DFT results

With LDA, we obtain for cubic lead titanate (optimization started from an orthorhombic Pmmm cell) a polycrystalline transverse sound velocity of 3.510 km/s and a θ_D from the mean sound velocity of 512.7 K. In the lab, PbTiO3 (P4mm) shows a Debye temperature of 337 K (polycrystal, calorimetric, specific heat).

Calculations on Ta2VP3 in P-6 with r2SCAN+rVV10 yield a theoretical E_g of 0.00 eV.